First-principles data

We ran r²SCANh on Li2CuPO4 (I-42m) and found that its net spin moment is 0.0 μB/atom.

When NaLi3S2O8 (P1) is calculated with HSE06, the computed min. direct gap is 7.32 eV and the density is 2.17 g/cc.

We ran HSE06 on Al2Se3 (Cmc2_1) and found that its computed E_gap is 3.2 eV. Experimentally, Al2Se3 (defect wurtzite, P63mc) has a band gap of 3.1 eV (300 K).

We ran HSE06+D3 on LaNaI4 (P2/m) and found that its computed E_gap is 3.2 eV.

When Cd2B2O5 (P-1) is calculated with r²SCAN+rVV10, the density is 5.22 g/cc, the decomposition energy (negative if stable) is 7 meV/atom and the atomization energy per atom is 5.37 eV atom⁻¹.

When VK2AsO5 (P2_1/m) is calculated with r2SCAN, the mean atomic volume is 17 Å^3/atom.

When FeNaF4 (I4_1/a) is calculated with r²SCAN+U, the density is 3.48 g/cc and the decomposition energy (negative if stable) is 55 meV/atom. Measurements on FeNaF4 (NaNbO2F2 type, P21/c) find a density of 3.28 g/cm³ (single crystal, measured density).

We ran r2SCAN on NiCo2FeSe4 (I-42m) and found that its maximum atomic magnetic moment μ_max is 3.39 Bohr magnetons, its μ_0M_s is 0.14 T, its Fermi-level spin polarization magnitude is 100 % and its energy change from FM to the most stable non-FM ordering is -80 meV per magnetic atom.

When Ca2Ge2ICl5 (P-3m1) is calculated with r²SCAN+rVV10, the density is 3.05 g/cc, the decomposition energy (negative if stable) is 46 meV/atom and the atomization energy per atom is 3.89 eV atom⁻¹.

We ran r2SCAN on NiMnAs (P-62m) and found that its formation enthalpy is -0.4 eV atom⁻¹.

We ran PBE on Tl3AsO4 (P6_3) and found that its density is 6.32 g/cc, its decomposition energy (negative if stable) is -162 meV/atom and its atomization energy per atom is 3.76 eV atom⁻¹.

When CuYSi (P6_3/mmc) is calculated with r2SCAN, the density is 5.37 g/cc, the decomposition energy (negative if stable) is -66 meV/atom, the atomization energy per atom is 4.97 eV atom⁻¹ and the electronic DOS g(E_F) is 0.41 per eV per atom.

When Tc3Nb3Na2Te6 (P3_1) is calculated with HSE06, the computed E_gap is 0.3 eV.

We ran r2SCAN on EuNaS2 (R-3m) (remark: the magnetic order is undecided) and found that its maximum atomic magnetic moment μ_max is 6.32 Bohr magnetons, its μ_0M_s is 0.73 T, its Fermi-level spin polarization magnitude is 100 % and its energy change from FM to the most stable non-FM ordering is 3 meV per magnetic atom.

When NbMgLi3O5 (Cm) is calculated with r²SCAN+U, the density is 3.90 g/cc.

We ran r²SCAN+rVV10 on Os2NaO4 (P-1) and found that its net spin moment is 0.0 μB/atom.

We ran HSE06 on RbTl2ScF6 (Fm-3m) and found that its computed min. direct gap is 6.03 eV.

We ran HSE06 on Tl2GeTe2 (R-3m) and found that its computed min. direct gap is 0.69 eV.

When Sn2GeO6 (P4_2/mnm) is calculated with PBE, the rigidity modulus is 93.7 GPa and the modulus of elasticity in tension is 240 GPa.

We ran r2SCAN on AcBiTe (Pnma) and found that its mean atomic volume is 36 Å^3/atom.

When LuPbO2F (Pnma) is calculated with r²SCAN+rVV10, the mean atomic volume is 16 Å^3/atom.

We ran HSE06 on Ra2AcNbO6 (C2/m) and found that its computed E_gap is 4.5 eV.

We ran r2SCAN on BaLa2O4 (P63/mmc) and found that its computed E_gap is 3.7 eV.

We ran r²SCAN+rVV10 on BiGdTe (I4/mmm) and found that its mean atomic volume is 30 Å^3/atom.

When LaSrAsTe (P4/nmm) is calculated with r²SCAN+rVV10, the net spin moment is 0.0 μB/atom.

We ran PBE on AlMnSi (Fdd2) and found that its net spin moment is 0.0 μB/atom.

We ran r²SCAN+rVV10 on MgAl2H8 (P2) and found that its density is 1.42 g/cc, its decomposition energy (negative if stable) is 19 meV/atom and its atomization energy per atom is 2.66 eV atom⁻¹. Experiment gives MgAl2H8 (P-3m1) a density of 1.1 g/cm³.

We ran r2SCAN on FeMnB2 (P2_1/m) and found that its maximum atomic magnetic moment μ_max is 2.17 Bohr magnetons, its μ_0M_s is 1.48 T, its Fermi-level spin polarization magnitude is 17 % and its energy change from FM to the most stable non-FM ordering is 59 meV per magnetic atom. Measurements on FeMnB2 (alloy, Pnma) find a saturation moment per atom of 0.6816 μB (magnetometry).

When Rb3TaSe4 (P-421c) is calculated with PBE, the computed E_gap is 2.2 eV.

We ran r²SCAN+rVV10 on GaMnLi4As3 (Pmmn) and found that its mean atomic volume is 18 Å^3/atom.

We ran HSE06+D3 on Bi3LaO2Se4 (R3m) and found that its computed E_gap is 1.3 eV.

We ran r²SCAN+rVV10 on MoCrI6 (R3) and found that its mean atomic volume is 35 Å^3/atom.